{"compound": "SnI₂O₆F₂", "space_group": "P2₁, no. 4", "method": "r2SCAN+rVV10", "D_calc [g/cm³]": 5.29, "decomposition energy (negative if stable) [meV per atom]": -23, "cohesive energy E_c [eV per atom]": 3.38}
{"compound": "TiMoS₅", "space_group": "Pmn2₁, no. 31", "method": "rev-vdW-DF2", "calculated smallest direct gap [eV]": 0.19}
{"compound": "KAu3Te2", "space_group": "P-3m1", "method": "r2SCAN+rVV10", "total magnetic moment per atom [μB per atom]": 0.00}
{"compound": "BaYbNi₂P₂", "space_group": "P3̄m1, no. 164", "method": "r2SCAN", "site magnetic moment (max.) [μ_B]": 0.42, "magnetic polarization J [T]": 0.00, "magnitude of the spin polarisation of the Fermi-level density of states [%]": 0.0, "lowest energy among non-FM spin configurations, referenced to FM [meV per magnetic atom]": -7.6}
{"compound": "Re₂Os₄AlB₅", "space_group": "P6̄m2, no. 187", "method": "time-dependent r2SCAN", "energy loss at the strongest EEL peak by time-dependent density functional theory [eV]": 28.0}
{"compound": "(HF)₂(OF₂)", "space_group": "Cm, no. 8", "method": "r2SCAN+rVV10", "calculated E_g [eV]": 4.13}
{"compound": "PbPtTe", "space_group": "P2₁3, no. 198", "method": "r2SCAN+rVV10", "total magnetic moment per atom [μB per atom]": 0.00}
{"compound": "GeBrCl₄", "space_group": "P3̄, no. 147", "system": "gap: HSE06, wavelength: 589, thickness: 500", "method": "r2SCAN with independent particles and HSE06's gap, at long wavelengths", "index of refraction n(λ → ∞) at the independent-particle level": 1.62, "Δn(ω→0) in the IPA": 0.099}
{"compound": "Ca2SnH2", "space_group": "I4/mmm", "method": "r2SCAN", "E_f [eV per atom]": -0.70}
{"compound": "vulcanite CuTe", "system": "NM calculation", "method": "r2SCAN+rVV10", "average volume per atom [A^3/atom]": 22.7, "measured": "CuTe (Pmmn): volume = 22.45 Å³/atom (diffraction)"}
{"compound": "Ag₃AsO₄", "space_group": "P4̄3n, no. 218", "method": "HSE06", "calculated E_g [eV]": 1.32, "measured": "band gap = 1.55 eV (powder, diffuse reflectance)"}
{"compound": "MgZn₅O₆", "space_group": "Cm, no. 8", "system": "temperature: 300, bands: hse06, carriers: electrons, doping: 19", "method": "r2SCAN's bands fitted to HSE06's (without spin-orbit coupling)", "HSE06 bandgap used in the calculation [eV]": 2.81}
{"compound": "Te₃O₅F₂", "space_group": "P2₁, no. 4", "method": "r2SCAN, of the electrons alone, at long wavelengths", "birefringence magnitude": 0.110, "refraction index": 2.080}
{"compound": "KH₂SI", "space_group": "Pmma, no. 51", "method": "r2SCAN+rVV10", "total magnetic moment per atom [μB per atom]": 0.00}
{"compound": "NaCl-type SnS", "method": "r2SCAN", "average 400–700 nm optical absorption per particle volume for a small spherical nanoparticle in water [μm² per μm³]": 7.9}
{"compound": "NiPtGe", "space_group": "P4/nmm, no. 129", "method": "PBEsol", "electrical resistivity at 300 K [μΩ-cm]": 12.0}